hexagonal ZnIn2S4 (P-3m1): calculated and measured properties

Volume
- calculated, rev-vdW-DF2: 23.42 Å³/atom
- calculated, HSE06+D3: 22.33 Å³/atom
- calculated, PET-OMat-S+D3(BJ) (machine-learned potential): 23.2 Å³/atom
- calculated, r2SCAN+rVV10: 23.11 Å³/atom
- calculated, r2SCAN+D3(BJ): 23.05 Å³/atom
- expt.: 22.63 Å³/atom (diffraction)

Lattice constant c
- calculated, HSE06+D3: 25.07 Å
- calculated, r2SCAN+D3(BJ): 24.78 Å
- expt.: 24.68 Å (structure determination)

Lattice constant a
- calculated, r2SCAN+D3(BJ): 3.881 Å
- calculated, HSE06+D3: 3.889 Å
- expt.: 3.85 Å (polytype IIa, 300 K)